Computed values

| Formula | Space group | Method | Result | expt. |
|---|---|---|---|---|
| HfCu₇Al₅ | Imm2 | r2SCAN meta-GGA | mean Hf Bader volume 15.4 Å^3; mean Cu Bader volume 15.2 Å^3; mean Al Bader volume 10.7 Å^3 | - |
| ZrNbCr₄ | F-43m | r2SCAN meta-GGA | ΔEf 0.2 eV/atom | - |
| LuRuO₄ | P2₁/c | r2SCAN meta-GGA | me* (DOS) 1.8 m_0; effective density of states at the conduction band edge at room temperature 6e+19 cm^-3; CB1–CB2 separation within the CBM spin channel 0.00 eV; effective mass of holes 5.5 m_0; hole density-of-states effective mass 11 m_0; effective density of states at the valence band edge at room temperature 8.8e+20 cm^-3 | - |
| Mn(SeO4)2 | C2/m | HSE06 hybrid DFT | calculated direct gap Eg^dir 3.54 eV | - |
| Ce₃Ag₄Sn₄ | Immm | r2SCAN meta-GGA | ΔEf -0.6 eV/atom | - |
| Sc₃RhZn₂ | Cmmm | r2SCAN meta-GGA | rhodium electric field gradient (Vzz) -2.24 ×10²¹ V/m²; ηQ(Rh) 0.01; zinc electric field gradient (Vzz) -0.51 ×10²¹ V/m²; ηQ(Zn) 0.28; magnitude of e²qQ/h at the Zn site 1.51 MHz; highest NQR transition frequency for Zn 0.446 MHz | - |
| Ti₃CoN | Cmcm | r2SCAN meta-GGA | largest local spin moment inside an integration sphere 0.82 Bohr magnetons | - |
| Pd₉Bi₂Sb | P4/mmm | r2SCAN meta-GGA | plasma energy 4.01 eV; Fermi velocity vF (rms) 3.23 ×10⁵ m/s; figure of merit ρ0λ 11.7 ×10⁻¹⁶ Ω m²; lowest free-carrier plasma energy 3.75 eV; max. plasma freq. 4.14 eV; ρλ product along the best axis 11.1 ×10⁻¹⁶ Ω m² | - |
| β-Sb2Te3 | C2/m | r²SCAN+rVV10 | Pugh ratio (K/G) 2.25; P-wave velocity VP 3.31 km/s; shear-wave speed cs 1.75 km/s; mean sound speed 1.96 km/s; characteristic Debye temperature Θ 184 K; glass limit of κ_lat 0.38 W m-1 K-1 | Sb2Te3 (R-3m): longitudinal speed of sound 2.95 km/s (polycrystal, 300 K, resonant ultrasound), transverse speed of sound 1.75 km/s (polycrystal, 300 K, resonant ultrasound), mean speed of sound 1.85 km/s (powder, 20 K, Debye average from the Debye level in nuclear inelastic scattering), Debye temperature 162 K |
| C₁₇H₁₅BrF₃NO₃ | P2₁ | r²SCAN+rVV10 | mean C Bader volume 9.5 Å^3; mean H Bader volume 6.1 Å^3; mean O Bader volume 17.2 Å^3; mean N Bader volume 6.6 Å^3; mean Br Bader volume 36.4 Å^3; mean F Bader volume 15.4 Å^3 | - |
| BaPdInSn | R3m | r2SCAN meta-GGA | C11 89.0 GPa; C12 43.1 GPa; C13 34.2 GPa; C33 59.4 GPa; C44 21.4 GPa; C14 -3.6 GPa | - |
| CaZn₂(O₂)(PO₄)₂ | C2/c | r2SCAN meta-GGA | mean Ca Bader volume 12.8 Å^3; mean Zn Bader volume 10.7 Å^3; mean P Bader volume 2.8 Å^3; mean O Bader volume 16.3 Å^3 | - |